Computed values

AuCu3-type Al3U
functional: optB88-vdW
atomic volume: 19.7 Å^3/atom
measured: volume 19.23 Å³/atom (diffraction)

ZnCs2Ge3S8 in P2_1/c, no. 14
functional: r2SCAN0
remark: it relaxed far from the starting structure
atomic volume: 28.7 Å^3/atom
measured: volume 27.55 Å³/atom (293 K, diffraction)